With HSE06 hybrid DFT, we obtain for PbOF [P-4m2, no. 115] a calculated smallest direct band-gap energy E_g,dir of 0.79 eV.
With HSE06 hybrid DFT, we obtain for β-B2O3 a calculated smallest direct band-gap energy E_g,dir of 10.89 eV.
Calculations on InAlS3 [Cmc21] with HSE06 hybrid DFT yield a calculated smallest direct band-gap energy E_g,dir of 3.11 eV.
Calculations on CdSb2O6 [P-31m] with HSE06 hybrid DFT yield a calculated smallest direct band-gap energy E_g,dir of 3.84 eV.
Calculations on HfNa2Cl6 [P21/c, no. 14] with HSE06 hybrid DFT yield a calculated smallest direct band-gap energy E_g,dir of 5.55 eV.
Calculations on SnLi2S3 [C2/m, no. 12] with HSE06 hybrid DFT yield a calculated smallest direct band-gap energy E_g,dir of 2.54 eV. As measured, SnLi2S3 (C2/c) has a band gap of 2.38 eV.
Calculations on PbSiO3 [Pnma, no. 62] with HSE06 hybrid DFT yield a calculated smallest direct band-gap energy E_g,dir of 4.72 eV.
With r²SCAN+rVV10, we obtain for TaSn2CoS8 [Pm, no. 6] a calculated smallest direct band-gap energy E_g,dir of 0.69 eV.
With r2SCAN meta-GGA, we obtain for Zn3Tl2S4 [P-4m2, no. 115] a calculated smallest direct band-gap energy E_g,dir of 1.42 eV.
With HSE06 hybrid DFT, we obtain for TaS2Br2 [P-1, no. 2] a calculated smallest direct band-gap energy E_g,dir of 2.46 eV.
With HSE06 hybrid DFT, we obtain for scheelite-type TcAgO4 a calculated smallest direct band-gap energy E_g,dir of 2.93 eV.
Calculations on MgAlH5 [C2/c] with HSE06 hybrid DFT yield a calculated smallest direct band-gap energy E_g,dir of 4.12 eV.
Calculations on NbICl [F-43m, no. 216] with HSE06+D3 yield a calculated smallest direct band-gap energy E_g,dir of 2.33 eV, a mass per unit volume of 6.05 g cm⁻³ and an energy relative to competing phases of 38 meV atom⁻¹.
With HSE06 hybrid DFT, we obtain for SnCs2F6 [P-3m1, no. 164] a calculated smallest direct band-gap energy E_g,dir of 8.05 eV.
With HSE06 hybrid DFT, we obtain for SnRbTeCl [Pmm2, no. 25] a calculated smallest direct band-gap energy E_g,dir of 1.02 eV, a mass per unit volume of 4.29 g cm⁻³ and an energy relative to competing phases of 45 meV atom⁻¹.
With HSE06 hybrid DFT, we obtain for HgPbCl6 [C2, no. 5] a calculated smallest direct band-gap energy E_g,dir of 2.46 eV.
With HSE06 hybrid DFT, we obtain for KLuCdTe3 [Cmcm] a calculated smallest direct band-gap energy E_g,dir of 2.22 eV.
Calculations on Al2Sc2ZnO7 [R3m, no. 160] with r2SCAN meta-GGA yield a calculated smallest direct band-gap energy E_g,dir of 3.95 eV.
Calculations on ZrNF [P4/nmm] with HSE06 hybrid DFT yield a calculated smallest direct band-gap energy E_g,dir of 3.89 eV.
With r2SCAN meta-GGA, we obtain for Sn2KF5 [P3, no. 143] a calculated smallest direct band-gap energy E_g,dir of 3.28 eV.
Calculations on Tl2PdCl4 [P4/mmm] with HSE06 hybrid DFT yield a calculated smallest direct band-gap energy E_g,dir of 2.70 eV.
Calculations on Ga2CdS4 [I-4, no. 82] with HSE06+D3 yield a calculated smallest direct band-gap energy E_g,dir of 3.44 eV, a mass per unit volume of 4.13 g cm⁻³ and an energy relative to competing phases of -29 meV atom⁻¹. Measurements on Ga2CdS4 (I-4) find a smallest direct gap of 3.44 eV (optical absorption) and a density of 4.03 g/cm³ (defect chalcopyrite).
With HSE06 hybrid DFT, we obtain for β-Zn3BO7P a calculated smallest direct band-gap energy E_g,dir of 5.29 eV.
Calculations on AsPSe3 [P21/c] with HSE06 hybrid DFT yield a calculated smallest direct band-gap energy E_g,dir of 2.52 eV.
Calculations on AuLiO2 [C2/m, no. 12] with r2SCAN meta-GGA yield a calculated smallest direct band-gap energy E_g,dir of 2.00 eV.
With HSE06 hybrid DFT, we obtain for GaLiGeO4 [P4122, no. 91] a calculated smallest direct band-gap energy E_g,dir of 4.84 eV.
With r²SCAN+rVV10, we obtain for CaCs2Br6 [P2/m, no. 10] a calculated smallest direct band-gap energy E_g,dir of 2.52 eV.
Calculations on Sr4TiTe2O12 [P4/m] with r2SCAN meta-GGA yield a calculated smallest direct band-gap energy E_g,dir of 2.60 eV.
Calculations on MgBeTe2 [I-42d] with HSE06 hybrid DFT yield a calculated smallest direct band-gap energy E_g,dir of 2.87 eV.
With HSE06 hybrid DFT, we obtain for ZnCs2O2 [I4/mmm, no. 139] a calculated smallest direct band-gap energy E_g,dir of 3.50 eV.
With HSE06 hybrid DFT, we obtain for Sr2SbI [R-3m] a calculated smallest direct band-gap energy E_g,dir of 2.02 eV.
With HSE06 hybrid DFT, we obtain for BaRuO5 [R32] a calculated smallest direct band-gap energy E_g,dir of 2.20 eV.